DFT results

Q: What does HISS+SOC give for hexagonal MoTe2 (+3.6% shear strain between [11-20] and [0001])?
A: The computed smallest direct gap is 1.245 eV.
As measured, unstrained MoTe2 (P63/mmc) has a smallest direct gap of 1.06 eV (spectroscopic ellipsometry).

Q: What does r²SCANh give for Sb2Se2Te in R-3m?
A: The computed smallest direct gap is 0.661 eV.